Relaxed structures from a DFT study of interstitial Pt in PbZrO3 (Pbam)

They can include metastable forms and reference structures, such as a clean host or a free molecule. Learned potentials proposed many of the starting structures, and made any amorphous part.

A periodic cell (O96Pb32PtZr32, charge -1, atomic moments summing to 0.8 μB), relaxed in r2SCAN:
161
Lattice="0 11.8259 -8.2202 0 -11.8259 -8.2202 -11.8314 0 -8.2202" pbc="T T T"
O -11.679 0.085 -22.285
O -10.329 -1.795 -20.551
Pb -10.549 1.427 -20.553
O -10.199 4.062 -20.55
O -5.864 0.006 -18.895
O -11.675 0.087 -18.814
O -11.812 5.922 -18.665
O -11.774 -5.896 -18.629
O -8.738 -0.098 -18.588
Zr -10.395 -7.404 -18.491
Zr -10.24 -1.462 -18.473
Zr -7.408 1.464 -18.493
Zr -10.398 4.443 -18.493
O -6.13 -2.82 -18.281
O -5.718 2.808 -18.257
O -11.661 -8.994 -18.218
O -9.085 -3.161 -18.247
O -8.7 3.053 -18.248
O -11.669 2.895 -18.102
Pb -10.629 -10.326 -16.426
Pb -7.646 -7.465 -16.44
O -10.019 -7.006 -16.44
O -7.708 -4.812 -16.444
Pb -10.094 -4.411 -16.436
Pb -7.14 -1.526 -16.45
O -10.664 -1.219 -16.444
O -4.766 -1.186 -16.448
O -7.069 1.129 -16.445
O -1.159 1.08 -16.432
Pb -10.62 1.501 -16.446
Pb -4.663 1.488 -16.38
Pb -7.643 4.36 -16.442
O -10.017 4.823 -16.44
O -7.706 7.017 -16.438
Pb -10.093 7.415 -16.445
O -10.664 10.607 -16.437
O -11.67 -8.934 -14.771
O -6.103 -2.869 -14.712
O -11.656 2.83 -14.659
O -8.694 3.078 -14.693
O -8.697 -8.77 -14.63
O -3.188 -3.154 -14.568
O -9.065 -3.134 -14.603
O -2.896 -0.135 -14.577
O -5.735 2.821 -14.586
O -2.76 3.054 -14.629
O -9.082 8.667 -14.634
O -0.21 -2.798 -14.531
Zr -10.4 -7.384 -14.387
Zr -4.474 -7.412 -14.388
Zr -7.329 -4.473 -14.389
Zr -10.323 -1.508 -14.394
Zr -4.435 -1.508 -14.36
Zr -7.493 1.424 -14.399
Zr -10.394 4.424 -14.39
Zr -4.472 4.476 -14.402
Zr -7.339 7.368 -14.387
Zr -10.239 10.362 -14.41
O -8.916 -0.012 -14.309
Zr -1.466 1.48 -14.313
O -11.776 5.929 -14.255
O -5.91 5.911 -14.253
O -8.743 11.732 -14.295
O -11.813 -5.904 -14.216
O -5.876 -5.918 -14.222
O -2.888 -5.996 -14.054
O -2.952 5.912 -14.075
O -8.84 -5.946 -13.993
O -11.809 0.002 -13.993
O -5.96 -0.045 -14.046
O -8.841 5.87 -13.963
Pb -4.727 -10.395 -12.332
O -7.221 -10.009 -12.331
O -4.232 -7.77 -12.33
Pb -7.715 -7.391 -12.335
Pb -1.785 -7.38 -12.331
Pb -4.151 -4.47 -12.33
Pb -10.013 -4.43 -12.331
O -1.637 -4.18 -12.331
O -7.504 -4.081 -12.331
O -4.821 -2.054 -12.334
O -10.468 -1.834 -12.33
Pb -0.948 -1.794 -12.333
Pb -7.132 -1.467 -12.329
Pt -2.832 0.169 -12.302
Pb -10.626 1.404 -12.329
O -7.53 1.749 -12.331
Pb -4.949 1.787 -12.335
O -0.906 2.16 -12.329
O -10.189 4.037 -12.33
O -4.244 4.143 -12.331
Pb -7.729 4.432 -12.329
Pb -1.725 4.514 -12.333
Pb -10.007 7.364 -12.329
Pb -4.099 7.409 -12.33
O -7.551 7.748 -12.33
O -4.555 9.957 -12.331
Pb -7.087 10.344 -12.331
O -8.839 -5.946 -10.668
O -11.811 0.002 -10.665
O -8.842 5.87 -10.697
O -2.889 -5.995 -10.608
O -5.965 -0.049 -10.616
O -2.954 5.913 -10.589
O -5.874 -5.916 -10.438
O -8.916 -0.013 -10.357
O -5.911 5.91 -10.406
Zr -1.522 -10.384 -10.276
Zr -4.474 -7.412 -10.272
Zr -7.328 -4.473 -10.273
Zr -1.421 -4.493 -10.26
Zr -10.324 -1.508 -10.265
Zr -4.432 -1.505 -10.308
Zr -7.494 1.424 -10.264
Zr -1.455 1.491 -10.333
Zr -4.47 4.475 -10.26
Zr -7.34 7.366 -10.274
Zr -1.419 7.387 -10.267
Zr -4.383 10.348 -10.276
O -3.189 -3.153 -10.098
O -9.066 -3.134 -10.06
O -0.212 -2.795 -10.134
O -2.899 -0.124 -10.069
O -5.732 2.817 -10.081
O -0.206 9.014 -10.123
O -2.783 -8.793 -9.973
O -6.104 -2.865 -9.959
O -8.694 3.079 -9.972
O -2.759 3.058 -10.025
O -3.17 8.704 -10.042
Pb -1.279 -1.457 -8.298
Pb -4.66 1.488 -8.284
Pb -1.725 -7.5 -8.208
O -4.151 -7.069 -8.222
O -1.755 -4.733 -8.224
Pb -4.179 -4.388 -8.224
Pb -7.135 -1.525 -8.216
O -4.765 -1.189 -8.216
O -7.069 1.132 -8.218
O -1.151 1.08 -8.223
Pb -1.724 4.334 -8.226
O -4.152 4.758 -8.218
O -1.756 7.089 -8.219
Pb -4.181 7.434 -8.22
Pb -1.284 10.372 -8.14
O -2.781 3.034 -6.464
O -3.168 -3.121 -6.401
O -6.127 -2.821 -6.381
O -5.716 2.806 -6.402
O -0.205 -2.812 -6.321
Zr -1.419 -4.439 -6.175
Zr -4.381 -1.477 -6.168
Zr -1.52 1.442 -6.162
Zr -7.407 1.463 -6.17
Zr -1.421 7.334 -6.183
O -2.926 -0.045 -6.041
O -5.865 0.005 -5.769
O -1.675 -4.107 -4.111
Pb -1.158 -1.503 -4.109
O -1.353 1.826 -4.109
O -2.927 -0.046 -2.178

A periodic cell (O48Pb16PtZr16, charge +2), relaxed in r2SCAN with forces of up to 0.16 eV/Å left:
81
Lattice="-5.9157 0 8.2202 5.9157 0 8.2202 0 11.8259 0" pbc="T T T"
O 0.271 2.73 1.932
O -0.074 8.876 1.934
Zr 1.413 4.441 2.045
Zr -1.421 7.33 2.092
O -0.091 5.804 2.227
O -0.095 11.734 2.37
Pb 1.779 7.371 4.048
Pb 1.159 1.615 4.124
O -1.294 1.829 4.139
O 1.629 4.064 4.121
O -1.68 7.739 4.13
O 1.349 10.036 4.13
Pb -1.782 4.449 4.208
Pb -1.171 10.355 4.181
O -3.042 5.959 5.8
O 2.843 6 5.828
O -0.103 11.737 5.898
O -0.13 5.796 6.014
O -3.03 0.072 6.088
O 2.942 0.051 6.063
Zr -1.544 1.484 6.188
Zr 4.415 1.582 6.2
Zr 1.408 4.46 6.184
Zr -1.44 7.353 6.168
Pt 4.341 10.342 6.181
Zr -4.366 10.361 6.169
Zr 1.452 10.373 6.167
O 0.254 2.754 6.348
O -2.704 3.168 6.341
O 3.183 3.165 6.361
O -0.121 8.928 6.407
O 2.912 8.853 6.404
O -3.098 8.775 6.46
Pb -1.184 10.323 8.128
O -1.19 1.226 8.231
Pb -4.696 1.431 8.233
Pb -1.725 4.407 8.217
Pb 4.177 4.44 8.249
O -4.146 4.713 8.227
O 1.778 4.748 8.23
O -1.804 7.003 8.217
O 4.147 7.011 8.226
Pb -4.17 7.492 8.244
O 1.202 10.676 8.227
O 4.727 1.271 8.257
Pb 1.224 1.503 8.255
Pb 1.798 7.428 8.32
O -4.704 10.648 8.251
Pb 4.568 10.465 8.879
O 2.868 8.82 9.997
O -0.123 8.922 10.042
O 0.254 2.757 10.112
O -2.713 3.163 10.126
O 3.178 3.162 10.094
O -3.056 8.796 10.061
Zr -1.528 1.511 10.272
Zr 4.39 1.566 10.317
Zr 1.441 4.448 10.299
Zr -1.421 7.288 10.255
Zr -4.387 10.37 10.276
Zr 1.532 10.385 10.323
O -2.97 0.043 10.42
O 2.952 0.054 10.368
O -0.09 5.794 10.392
O -3.054 5.965 10.615
O 2.84 6.014 10.617
O -0.022 11.809 10.556
Pb -1.417 10.222 11.679
Pb 1.142 1.55 12.283
O -1.295 1.84 12.347
O 1.615 4.047 12.341
Pb -1.815 4.391 12.281
O -1.659 7.671 12.304
O 1.449 10.041 12.338
Pb 1.776 7.412 12.366
O -0.106 11.742 14.153
O -0.068 5.814 14.257
Zr 1.432 4.435 14.396
Zr -1.441 7.268 14.355
O 0.27 2.727 14.573
O -0.122 8.904 14.553

A periodic cell (O48Pb16PtZr16, charge +5, net moment 1 μB), relaxed in HSE06 with forces of up to 0.23 eV/Å left:
81
Lattice="-5.9157 0 8.2202 5.9157 0 8.2202 0 11.8259 0" pbc="T T T"
O 0.216 2.795 1.925
O -0.199 9.062 1.884
Zr 1.441 4.481 2.032
Zr -1.399 7.379 2.08
O 0.046 5.936 2.243
O 0.026 0.085 2.551
Pt 2.957 0.007 4.108
Pb 0.808 1.712 4.106
O -1.358 1.905 4.108
O 1.618 3.815 4.109
Pb -1.826 4.508 4.108
Pb 1.789 7.416 4.113
O -1.665 7.675 4.109
O 1.694 10.23 4.108
Pb -1.286 10.498 4.107
O 2.957 5.92 5.621
O 0.027 0.087 5.666
O -2.96 0.007 5.885
O -2.958 5.919 5.893
O 0.049 5.94 5.972
Zr -1.399 7.38 6.138
O 2.956 0.007 6.152
Zr -1.589 1.489 6.211
Zr 4.463 1.553 6.244
Zr 1.441 4.481 6.184
Zr 1.448 10.289 6.244
Zr -4.331 10.352 6.212
O 0.211 2.801 6.295
O -0.2 9.063 6.331
O -2.802 3.077 6.414
O -3.12 8.761 6.416
O 3.171 3.099 6.47
O 2.736 8.738 6.466
Pb 1.266 1.585 8.104
Pb -1.782 4.413 8.14
Pb -4.137 7.428 8.143
Pb 4.644 10.254 8.108
O -1.165 1.123 8.192
O 4.753 1.123 8.245
O -4.17 4.737 8.235
O 1.746 4.741 8.202
O -1.749 7.102 8.235
O 4.165 7.105 8.202
O -4.757 10.717 8.192
O 1.16 10.716 8.245
Pb -4.647 1.587 8.329
Pb 4.133 4.413 8.294
Pb 1.778 7.427 8.298
Pb -1.271 10.256 8.334
O -2.741 3.102 9.971
O 3.116 3.08 10.021
O -3.176 8.742 9.967
O 2.798 8.764 10.023
O 0.195 2.78 10.102
O -0.217 9.042 10.146
Zr 4.327 1.489 10.225
Zr -1.452 1.552 10.193
Zr -4.467 10.288 10.193
Zr 1.585 10.352 10.226
O -2.958 0.007 10.285
Zr 1.394 4.461 10.299
Zr -1.446 7.36 10.253
O -0.052 5.902 10.464
O 2.954 5.923 10.544
O 2.957 0.007 10.552
O -2.961 5.921 10.815
O -0.029 11.756 10.771
Pb 1.282 1.341 12.332
O -1.698 1.611 12.329
O 1.661 4.168 12.328
Pb -1.793 4.425 12.326
Pb 1.822 7.333 12.328
O -1.623 8.025 12.328
O 1.355 9.937 12.329
Pb -0.812 10.127 12.329
O -0.028 11.758 13.885
O -0.049 5.905 14.195
Zr 1.395 4.462 14.357
Zr -1.446 7.36 14.404
O -0.22 9.046 14.511
O 0.195 2.78 14.554

A periodic cell (O48Pb16PtZr16, charge +4), relaxed in HSE06 with forces of up to 0.10 eV/Å left:
81
Lattice="-5.9157 0 8.2202 5.9157 0 8.2202 0 11.8259 0" pbc="T T T"
O -0.18 9.016 1.844
O 0.242 2.769 1.927
Zr 1.437 4.48 2.037
Zr -1.404 7.372 2.077
O 0.025 5.918 2.218
O -0.028 11.823 2.479
Pt 2.956 0.009 4.108
Pb 0.896 1.732 4.112
O -1.281 1.88 4.109
O 1.625 3.923 4.108
Pb -1.829 4.496 4.11
Pb 1.822 7.408 4.112
O -1.66 7.673 4.109
O 1.675 10.245 4.108
Pb -1.294 10.517 4.104
O 2.957 5.919 5.655
O -0.03 11.822 5.741
O -2.963 0.009 5.854
O -2.959 5.92 5.875
O 0.027 5.92 5.996
O 2.955 0.007 6.145
Zr -1.405 7.373 6.14
Zr -1.561 1.461 6.195
Zr 4.486 1.544 6.248
Zr 1.437 4.481 6.179
Zr 1.426 10.296 6.247
Zr -4.363 10.378 6.195
O 0.242 2.77 6.288
O -2.789 3.066 6.393
O 2.741 8.742 6.45
O -3.131 8.776 6.396
O -0.178 9.013 6.376
O 3.168 3.097 6.453
Pb 1.265 1.588 8.128
Pb 4.644 10.249 8.131
O -1.184 1.135 8.187
Pb -1.786 4.394 8.15
O -4.155 4.736 8.231
O 1.762 4.742 8.205
O -1.765 7.102 8.232
O 4.151 7.107 8.206
Pb -4.132 7.446 8.151
O -4.739 10.706 8.187
O 1.179 10.704 8.25
O 4.734 1.134 8.251
Pb -4.648 1.591 8.307
Pb 4.129 4.394 8.284
Pb 1.782 7.445 8.288
Pb -1.27 10.251 8.308
O -2.746 3.098 9.985
O 3.126 3.066 10.04
O -3.172 8.745 9.984
O 2.784 8.775 10.045
O 0.172 2.831 10.056
Zr -1.43 1.544 10.189
Zr 4.358 1.463 10.242
O -0.248 9.072 10.152
Zr -4.489 10.297 10.189
Zr 1.556 10.38 10.242
O -2.959 0.008 10.292
Zr 1.401 4.468 10.296
Zr -1.442 7.359 10.258
O -0.028 5.924 10.439
O 2.96 0.005 10.582
O 2.955 5.923 10.562
O 0.029 0.024 10.693
O -2.96 5.92 10.781
Pb 1.29 1.321 12.334
O -1.678 1.597 12.329
O 1.656 4.17 12.328
Pb -1.828 4.43 12.327
Pb 1.825 7.344 12.326
O -1.628 7.914 12.329
O 1.277 9.964 12.328
Pb -0.902 10.104 12.323
O 0.026 0.023 13.96
O -0.028 5.924 14.221
Zr 1.401 4.469 14.36
Zr -1.44 7.36 14.399
O -0.247 9.072 14.509
O 0.174 2.828 14.596

A periodic cell (O48Pb16PtZr16, charge +3, net moment 1 μB), relaxed in HSE06 with forces of up to 0.21 eV/Å left:
81
Lattice="-5.9157 0 8.2202 5.9157 0 8.2202 0 11.8259 0" pbc="T T T"
O 0.13 2.917 1.915
O -0.27 9.101 1.888
Zr -1.42 7.387 2.04
Zr 1.431 4.571 2.082
O 0.107 0.093 2.242
O 0.053 6 2.167
Pb -1.816 4.42 4.05
O -1.457 1.743 4.117
O 1.662 4.192 4.122
O -1.616 7.745 4.1
O 1.277 9.999 4.09
Pb -1.118 10.236 4.15
Pb 1.85 7.457 4.163
Pb 1.284 1.595 4.741
O 3.042 5.876 5.84
O 0.028 0.04 5.863
O -2.823 5.785 5.877
O 2.873 0.055 5.97
Zr -1.58 1.431 6.141
Zr 4.344 1.458 6.146
O 0.085 6.023 6.056
Zr -1.427 7.372 6.14
Zr -4.382 10.248 6.136
Zr 1.425 4.552 6.17
Zr 1.529 10.315 6.16
O -2.995 11.805 6.178
O 0.176 2.852 6.297
O 3.063 3.033 6.297
O -3.16 8.673 6.334
O 2.735 8.695 6.287
O -0.25 9.078 6.306
O -2.909 2.96 6.487
Pb -4.674 1.365 7.562
Pb -1.853 4.403 8.119
O -1.156 1.192 8.212
O 4.676 1.233 8.183
Pb 4.132 4.306 8.206
O -4.137 4.812 8.221
O 1.795 4.763 8.216
O -1.762 7.119 8.211
O 4.147 7.159 8.213
Pb -4.135 7.405 8.195
Pb 1.772 7.436 8.221
Pb -1.185 10.295 8.206
Pb 4.737 10.371 8.217
O -4.734 10.51 8.196
O 1.202 10.565 8.202
Pb 1.18 1.496 8.319
O 3.121 3.071 10.024
O 0.146 2.88 10.072
O -2.913 2.954 10.065
O -3.164 8.678 10.105
O 2.706 8.66 10.127
O -0.242 9.062 10.134
Pt -4.347 1.488 10.244
Zr -4.404 10.24 10.245
Zr -1.432 1.448 10.268
Zr 4.35 1.462 10.283
Zr 1.431 4.473 10.272
Zr -1.394 7.347 10.251
Zr 1.564 10.355 10.252
O -2.956 11.801 10.342
O 3.026 11.761 10.327
O 0.13 6.022 10.406
O 0.105 0.077 10.499
O -2.837 5.824 10.586
O 3.033 5.877 10.62
Pb 1.142 1.491 12.249
Pb 1.818 7.399 12.194
O -1.288 1.745 12.313
O 1.677 4.117 12.32
O -1.613 7.739 12.319
Pb -1.118 10.136 12.267
O 1.298 10.06 12.31
Pb -1.829 4.461 12.386
O 0.131 0.136 14.193
O 0.071 5.994 14.246
Zr 1.418 4.509 14.35
Zr -1.397 7.379 14.397
O 0.121 2.91 14.546
O -0.252 9.084 14.491

A periodic cell (O48Pb16PtZr16, charge +2), relaxed in HSE06 with forces of up to 0.19 eV/Å left:
81
Lattice="-5.9157 0 8.2202 5.9157 0 8.2202 0 11.8259 0" pbc="T T T"
O 0.121 2.919 1.914
O -0.255 9.088 1.883
Zr -1.417 7.386 2.043
Zr 1.428 4.557 2.081
O 0.1 0.079 2.249
O 0.057 5.999 2.167
O -1.439 1.747 4.108
O 1.657 4.194 4.134
Pb -1.827 4.405 4.072
O -1.614 7.752 4.099
O 1.291 10.011 4.097
Pb 1.852 7.451 4.16
Pb -1.111 10.261 4.167
Pb 1.374 1.607 4.77
O 3.045 5.869 5.844
O 0.021 0.015 5.914
O -2.845 5.816 5.852
O 2.958 11.796 6.029
Zr -1.547 1.433 6.119
O 0.078 6.022 6.062
Zr -1.432 7.374 6.141
Zr -4.375 10.265 6.125
O -2.954 11.775 6.089
Zr 4.375 1.45 6.163
Zr 1.41 4.543 6.184
Zr 1.54 10.322 6.169
O 3.058 3.026 6.348
O -3.17 8.671 6.329
O 2.722 8.675 6.295
O -0.25 9.065 6.312
O 0.126 2.905 6.372
O -2.865 3.007 6.419
Pb -4.596 1.384 7.548
Pb -1.842 4.377 8.106
O -1.199 1.198 8.216
O 4.69 1.229 8.186
Pb 4.129 4.29 8.198
O -4.151 4.785 8.211
O 1.795 4.782 8.223
O -1.77 7.123 8.21
O 4.153 7.162 8.214
Pb -4.134 7.409 8.197
Pb 1.773 7.442 8.229
Pb -1.176 10.295 8.193
Pb 4.742 10.377 8.207
O -4.72 10.512 8.183
O 1.202 10.55 8.211
Pb 1.15 1.524 8.32
O 3.108 3.059 10.01
O 0.131 2.887 10.059
O -2.921 2.963 10.065
O -3.172 8.676 10.099
O 2.718 8.67 10.117
O -0.238 9.054 10.113
Zr -4.406 10.25 10.245
Zr -1.466 1.447 10.273
Pt -4.352 1.483 10.259
Zr 4.362 1.46 10.278
Zr 1.428 4.478 10.272
Zr -1.398 7.358 10.255
Zr 1.563 10.351 10.255
O 3.024 11.763 10.338
O 0.116 6.016 10.409
O -2.955 11.789 10.359
O 0.097 0.083 10.513
O -2.853 5.832 10.587
O 3.029 5.88 10.618
Pb 1.123 1.479 12.249
Pb 1.824 7.391 12.22
O -1.333 1.755 12.309
O 1.677 4.127 12.309
O -1.626 7.736 12.319
O 1.299 10.032 12.302
Pb -1.12 10.18 12.313
Pb -1.834 4.46 12.392
O 0.092 0.09 14.107
O 0.079 6.013 14.232
Zr 1.405 4.502 14.345
Zr -1.403 7.379 14.398
O 0.08 2.947 14.485
O -0.26 9.086 14.486

A periodic cell (O48Pb16PtZr16, charge +1, net moment 1 μB), relaxed in HSE06:
81
Lattice="-5.9157 0 8.2202 5.9157 0 8.2202 0 11.8259 0" pbc="T T T"
O -0.207 8.99 1.736
O 0.215 2.811 1.91
Zr 1.43 4.498 2.038
Zr -1.427 7.389 2.053
Zr 1.439 10.315 2.074
O 0.009 5.939 2.175
O -0.051 11.798 2.394
O -1.371 1.798 4.109
Pb 0.928 1.791 4.107
O 1.614 4.123 4.108
Pb -1.854 4.474 4.103
Pb 1.776 7.391 4.112
O -1.623 7.735 4.109
O 1.078 9.804 4.108
Pb -1.211 10.429 4.109
O -2.95 5.912 5.787
O 2.97 5.908 5.828
O -0.051 11.798 5.826
O 0.015 5.944 6.042
Zr 1.438 10.316 6.143
O -2.952 11.825 6.086
O 2.961 0.002 6.15
Zr -1.562 1.459 6.203
Zr 1.43 4.497 6.179
Zr -1.425 7.389 6.165
Zr -4.36 10.383 6.204
O 0.212 2.814 6.308
O 2.729 8.726 6.345
O -2.783 3.084 6.41
O 3.164 3.095 6.369
O -3.157 8.738 6.389
O -0.209 8.992 6.48
O -1.174 1.196 8.224
O 4.743 1.196 8.214
Pb 1.211 1.54 8.172
Pb -1.773 4.362 8.23
Pb 4.143 4.362 8.204
O -4.127 4.762 8.224
O 1.789 4.762 8.213
O -1.796 7.096 8.224
O 4.12 7.096 8.213
Pb -4.154 7.474 8.23
Pb 1.762 7.474 8.209
Pb 4.699 10.308 8.178
O -4.744 10.631 8.226
O 1.172 10.63 8.21
Pb -4.703 1.543 8.261
Pb -1.215 10.311 8.263
O 0.19 2.864 9.946
O 3.137 3.088 10.03
O 2.764 8.742 10.045
O -2.748 3.099 10.069
O -3.183 8.73 10.091
O -0.226 9.037 10.137
Zr 4.355 1.458 10.234
Zr 1.557 10.383 10.233
O -2.954 0.004 10.287
Zr -1.442 1.528 10.29
Zr 1.421 4.455 10.272
Zr -1.435 7.344 10.255
O -0.004 5.913 10.393
O 2.965 11.824 10.351
O 0.063 0.056 10.603
O -2.95 5.912 10.609
O 2.962 5.915 10.65
Pt -2.951 0.004 12.329
Pb 1.203 1.403 12.328
O -1.089 2.028 12.329
O 1.621 4.105 12.328
Pb -1.784 4.472 12.325
Pb 1.851 7.383 12.334
O -1.609 7.715 12.329
Pb -0.935 10.03 12.329
O 1.362 10.044 12.328
O 0.063 0.056 14.052
O 0.002 5.919 14.264
Zr -1.442 1.528 14.367
Zr 1.423 4.455 14.384
Zr -1.434 7.343 14.402
O -0.229 9.04 14.519
O 0.188 2.866 14.712

A periodic cell (O48Pb16PtZr16), relaxed in HSE06:
81
Lattice="-5.9157 0 8.2202 5.9157 0 8.2202 0 11.8259 0" pbc="T T T"
O -0.212 9 1.741
O 0.164 2.858 1.865
Zr 1.412 4.504 2.035
Zr -1.429 7.399 2.049
Zr 1.446 10.33 2.1
O 0.013 5.962 2.168
O -0.047 11.821 2.397
O -1.536 1.745 4.109
Pb 0.92 1.795 4.105
O 1.637 4.222 4.108
Pb -1.869 4.459 4.103
Pb 1.803 7.4 4.113
O -1.642 7.762 4.109
O 1.023 9.767 4.108
Pb -1.236 10.437 4.108
O -2.945 5.909 5.765
O -0.047 11.821 5.823
O 2.985 5.891 5.903
O 0.02 5.967 6.049
Zr 1.445 10.331 6.117
O 2.962 11.824 6.145
Zr -1.572 1.47 6.2
Zr 1.413 4.501 6.181
Zr -1.427 7.399 6.169
Zr -4.349 10.374 6.205
O -2.949 11.822 6.176
O 2.738 8.729 6.307
O 0.161 2.86 6.354
O -2.795 3.088 6.44
O 3.142 3.075 6.352
O -3.151 8.727 6.41
O -0.214 9.002 6.476
O -1.173 1.19 8.242
O 4.744 1.19 8.196
Pb 1.195 1.532 8.175
Pb 4.134 4.36 8.169
O -4.137 4.768 8.218
O 1.778 4.766 8.219
O -1.79 7.101 8.218
O 4.126 7.098 8.219
Pb 1.764 7.478 8.182
Pb 4.718 10.32 8.183
O -4.741 10.634 8.247
O 1.175 10.634 8.189
Pb -4.72 1.534 8.259
Pb -1.781 4.359 8.264
Pb -4.152 7.477 8.258
Pb -1.197 10.323 8.258
O 0.189 2.86 9.952
O 3.125 3.093 10.002
O 2.77 8.733 10.021
O -2.769 3.081 10.087
O -3.173 8.735 10.129
O -0.178 8.994 10.09
Zr 4.343 1.47 10.236
Zr 1.567 10.373 10.233
O -2.953 0.001 10.29
Zr -1.45 1.516 10.311
Zr 1.424 4.446 10.268
Zr -1.417 7.341 10.253
O 2.967 11.822 10.262
O 0.006 5.904 10.385
O -2.939 5.9 10.534
O 0.06 0.033 10.603
O 2.966 5.913 10.672
Pt -2.95 0.006 12.328
Pb 1.22 1.393 12.329
O -1.047 2.05 12.329
O 1.644 4.079 12.328
Pb -1.815 4.492 12.323
Pb 1.866 7.399 12.335
O -1.625 7.61 12.329
Pb -0.922 10.026 12.332
O 1.522 10.097 12.328
O 0.06 0.032 14.052
Zr -1.451 1.516 14.346
O 0.013 5.909 14.271
Zr 1.426 4.445 14.388
Zr -1.416 7.338 14.405
O -0.18 8.995 14.566
O 0.187 2.861 14.706

A periodic cell (O48Pb16PtZr16, charge -1, net moment 1 μB), relaxed in HSE06:
81
Lattice="-5.9157 0 8.2202 5.9157 0 8.2202 0 11.8259 0" pbc="T T T"
O -0.22 8.983 1.731
O 0.173 2.853 1.876
Zr 1.414 4.503 2.034
Zr -1.435 7.397 2.042
O 0.013 5.963 2.169
Zr 1.458 10.335 2.154
O -0.068 11.797 2.367
O -1.534 1.742 4.109
Pb 0.954 1.804 4.104
O 1.62 4.236 4.108
Pb -1.871 4.451 4.104
Pb 1.786 7.38 4.112
O -1.661 7.766 4.109
O 0.899 9.675 4.107
Pb -1.276 10.409 4.107
O -2.948 5.911 5.76
O 2.977 5.9 5.917
O -0.071 11.793 5.854
O 0.017 5.964 6.048
O 2.962 0 6.147
Zr 1.457 10.335 6.062
Zr -1.562 1.464 6.205
Zr 1.414 4.499 6.183
Zr -1.433 7.396 6.176
Zr -4.358 10.379 6.208
O -2.949 11.822 6.186
O 0.171 2.853 6.343
O 3.159 3.1 6.321
O 2.731 8.715 6.294
O -2.788 3.09 6.434
O -3.155 8.729 6.409
O -0.218 8.981 6.485
Pb 4.141 4.33 8.15
O 4.731 1.208 8.189
Pb -4.746 1.508 8.219
Pb 1.167 1.506 8.219
O -4.133 4.762 8.221
O 1.783 4.76 8.217
O -1.792 7.101 8.219
O 4.124 7.098 8.217
Pb 1.762 7.505 8.159
Pb -1.175 10.348 8.219
Pb 4.738 10.345 8.218
O 1.186 10.617 8.185
O -1.187 1.21 8.25
Pb -1.773 4.328 8.286
Pb -4.153 7.502 8.279
O -4.732 10.618 8.251
O 0.194 2.881 9.94
O 3.13 3.092 10.007
O 2.764 8.731 10.022
O -2.755 3.104 10.117
O -3.183 8.718 10.141
O -0.188 9.001 10.102
Zr 4.353 1.463 10.232
Zr 1.557 10.377 10.23
O -2.953 0 10.29
Zr 1.43 4.447 10.261
Zr -1.419 7.342 10.251
O 2.969 11.819 10.251
Zr -1.463 1.507 10.376
O 0.002 5.901 10.386
O -2.945 5.907 10.52
O 0.086 0.064 10.573
O 2.965 5.913 10.677
Pt -2.954 0.003 12.329
Pb 1.267 1.424 12.329
O -0.904 2.163 12.33
O 1.66 4.075 12.329
Pb -1.796 4.495 12.324
Pb 1.867 7.405 12.334
O -1.613 7.601 12.329
Pb -0.956 10.018 12.333
O 1.522 10.098 12.328
O 0.083 0.06 14.079
Zr -1.464 1.507 14.283
O 0.006 5.902 14.271
Zr 1.431 4.446 14.395
Zr -1.419 7.338 14.406
O -0.189 9 14.553
O 0.195 2.879 14.719

A periodic cell (O48Pb16PtZr16, charge -2), relaxed in HSE06 with forces of up to 0.10 eV/Å left:
81
Lattice="-5.9157 0 8.2202 5.9157 0 8.2202 0 11.8259 0" pbc="T T T"
O 0.132 2.896 1.87
O -0.206 9.002 1.914
Zr 1.401 4.501 2.034
Zr -1.419 7.419 2.037
O 0.01 5.962 2.188
O 0.043 0.043 2.393
O -1.668 1.69 4.109
Pb 0.993 1.718 4.101
O 1.708 4.194 4.108
Pb -1.881 4.492 4.1
Pb 1.769 7.491 4.116
O -1.679 7.749 4.108
O 1.106 9.778 4.106
Pb -1.145 10.253 4.107
O -2.93 5.882 5.75
O 0.04 0.039 5.832
O 3.02 5.853 5.945
O 0.021 5.968 6.028
Zr 1.56 10.449 6.094
Zr -1.559 1.464 6.159
Zr 4.399 1.451 6.21
Zr 1.403 4.497 6.183
Zr -1.419 7.415 6.18
Zr -4.384 10.383 6.207
O 2.734 8.719 6.291
O -0.21 9.001 6.297
O -2.89 11.757 6.261
O 0.13 2.899 6.359
O 3.098 3.038 6.444
O -3.181 8.707 6.394
O -2.828 3.047 6.478
O 3.026 11.736 6.723
O -1.099 1.175 8.183
Pb -4.672 1.49 8.248
Pb 1.221 1.506 8.195
Pb 4.111 4.341 8.171
O -4.164 4.786 8.214
O 1.746 4.782 8.226
O -1.777 7.146 8.215
O 4.138 7.147 8.221
Pb 1.754 7.568 8.154
Pb -1.286 10.417 8.193
Pb 4.628 10.413 8.237
O -4.805 10.5 8.238
O 1.128 10.492 8.193
O 4.82 1.169 8.259
Pb -1.802 4.323 8.268
Pb -4.16 7.565 8.288
O -2.913 11.744 9.657
O 0.125 2.897 9.993
O -2.817 3.037 10.001
O 3.092 3.052 9.966
O 2.739 8.71 10.043
O -3.171 8.735 10.138
Zr -1.544 1.424 10.246
O -0.2 8.995 10.194
Zr 1.534 10.382 10.227
O 3.022 11.76 10.18
Zr 4.355 1.466 10.278
Zr 1.398 4.433 10.258
Zr -1.421 7.34 10.251
Zr -4.351 10.455 10.341
O 0.025 5.931 10.412
O 0.091 0.075 10.521
O -2.909 5.865 10.495
O 2.98 5.884 10.685
Pb 1.137 1.456 12.32
O -1.089 2.034 12.335
O 1.644 4.069 12.33
Pb -1.816 4.45 12.323
Pb 1.854 7.386 12.332
O -1.68 7.624 12.329
Pb -0.987 10.003 12.324
O 1.469 10.144 12.328
Pt -2.702 0.265 12.358
O 0.105 0.089 14.13
O 0.036 5.941 14.248
Zr 1.403 4.436 14.402
Zr -1.42 7.34 14.404
O -0.208 9.004 14.459
O 0.121 2.913 14.674
